TiTaSi4 (Amm2, No. 38), +0.5% uniaxial strain along [010]
functional: MACE-MPA-0 (machine-learned potential)
volume: 14.5 Å³ per atom

antifluorite K2Se (Fm-3m)
functional: DFT (PBE)
volume: 38.8 Å³ per atom
experiment: volume = 37.69 Å³/atom (diffraction)

rock-salt cadmium sulfide, +4.5% biaxial strain in the (001) plane
functional: r2SCAN meta-GGA
volume: 21.5 Å³ per atom
experiment: unstrained CdS (F-43m): volume = 24.81 Å³/atom (diffraction)

ordered SnSe0.5Te0.5 (Amm2, No. 38), -1.5% biaxial strain in the (001) plane
functional: DFT-LDA
volume: 27.1 Å³ per atom

NaCuSc2Te4 (P4/mmm, No. 123)
functional: DFT (PBEsol)
volume: 24.7 Å³ per atom

brezinaite (Cr3S4) (C2/m)
functional: DFT (PBE)
remark: not the ground state
volume: 16.9 Å³ per atom
experiment: volume = 15.71 Å³/atom (diffraction)

Ga5AlPAs5 (P3m1, No. 156), +1.5% uniaxial strain along [1-100]
functional: GFN1-xTB (tight binding)
volume: 23.6 Å³ per atom

In2YAlN4 (Pm)
functional: DFT (PBEsol)
volume: 14.5 Å³ per atom